Simulation summary

1. Sn5Ge3O8 in P4mm, P4mm order with 50% unlike pairs: rVV10 mass per unit volume 5.634 g/cm3, average nearest-neighbor distance 2.189 Å, a-axis length 3.804 Å, unit-cell edge length c 19.14 Å
2. ZrTiSi₂ in Pmc2₁, No. 26: DFT (r2SCAN) (remark: doubtful: it includes the strain energy of another functional's geometry) ΔH_f -0.85 eV/atom
3. SnO₂ in Fd-3m, No. 227: PBEsol+SOC average volume per atom 28.8 Å3/atom; vs lab value: SnO2 (P42/mnm): volume 11.92 Å³/atom (diffraction)
4. CrFeCo₂N₄ in Cm, No. 8, (001) biaxial strain, ε = -1.5%: MACE-MPA-0 (machine-learned potential) E_strain 1.965 meV per atom, average in-plane stress (tensile positive) -2.127 GPa
5. Ge₇Si₃ in R3m, No. 160, +1% (11-20) biaxial strain, out-of-plane dimension fixed: SevenNet-l3i5 (machine-learned potential) E_strain 2.246 meV per atom, average in-plane stress (tensile positive) 1.549 GPa
6. GeS, 2D sheet, uniaxial strain of +2.4% in the sheet plane, transverse to the shortest primitive vector: HSEsol VBM depth below vacuum 4.98 eV
7. TiGeO₄ in P-4m2, No. 115: rev-vdW-DF2 average volume per atom 9.9 Å3/atom
8. Hf4TiN5 in I4/mmm: WC calculated energy band gap 0.00 eV
9. Sn₄S₅Se₃, 2D sheet, uniaxial strain of -0.5% in the sheet plane, transverse to the shortest primitive vector: DFT-LDA (remark: doubtful) VBM depth below vacuum 6.25 eV
10. Sr₂CdWO₆ in Imm2, No. 44: DFT (PBEsol) ΔH_f -2.39 eV/atom
11. CuAu-ordered AlGaN₂, (001) biaxial strain, ε = -2%: PET-MAD-S 1.6+D3(BJ) (machine-learned potential) average volume per atom 10.6 Å3/atom
12. Ge₃SiO₈ in R-3, No. 148, (0001) biaxial strain, ε = -1.2%: rigid-ion Morse (force field) E_strain 4.156 meV per atom, average in-plane stress (tensile positive) -6.470 GPa
13. MnSeTe in P2₁/c, No. 14: PET-OMat-S (machine-learned potential) wavenumber of the lowest-lying optical phonon at the Brillouin zone centre (negative if imaginary) -213.3 cm-1
14. α-LiAlO₂ in R-3m, No. 166: DFT (PBE) calculated minimum vertical band gap 6.213 eV
15. Zn₂SSe in P3m1, No. 156, (0001) biaxial strain, ε = +3%: rVV10 average volume per atom 22.8 Å3/atom
16. SnCSi2O8 in Pm: DFT (PBEsol) average C-site bond length (6 nearest neighbors) 1.999 Å
17. BiSbSe3, sheet: DFT (r2SCAN) calculated energy band gap 0.91 eV
18. HfZrGe2O8 in Pmmm, on the lattice of HfZrTi2O8: DFT (PBE) average nearest-neighbor distance 2.009 Å, average Ge-site bond length (6 nearest neighbors) 2.013 Å
19. InSc₃N₄ in Cmmm, No. 65: PET-OMAD-S (machine-learned potential) average volume per atom 11.5 Å3/atom
20. GeSi₅ in P3m1, No. 156: GFN1-xTB (tight binding) elastic stiffness c44 39.01 GPa, ν_H 0.275, H_V (empirical estimate) 6.640 GPa, longitudinal sound speed in the polycrystalline material 7.323 km/s, polycrystalline shear wave velocity 4.080 km/s, elastic Debye temperature θ_D 480.4 K
21. BaTaO₃ in Pm-3m, No. 221: DFT (PBE) average DOS within approximately ±0.2 eV of the Fermi level 0.243 states/eV per atom, VRH shear modulus G 92.59 GPa, modulus of elasticity (Hill average) 236.8 GPa, elastic stiffness c11 345.0 GPa, elastic stiffness c12 95.05 GPa, elastic stiffness c44 75.64 GPa
22. SiGe in P3m1, +1% uniaxial strain along [0001]: DFT (PBEsol) average strain perpendicular to the loading direction -0.167 %
23. NaLiGa₂Se₄ in C222₁, No. 20, ε_[010] = +1.5%, uniaxial: DFT (PBEsol) maximum distance from Li to its first-shell neighbors 2.633 Å, average strain perpendicular to the loading direction -0.358 %
24. LaAsTe3 in P21/m: PET-MAD-S 1.6 (machine-learned potential) average volume per atom 31.1 Å3/atom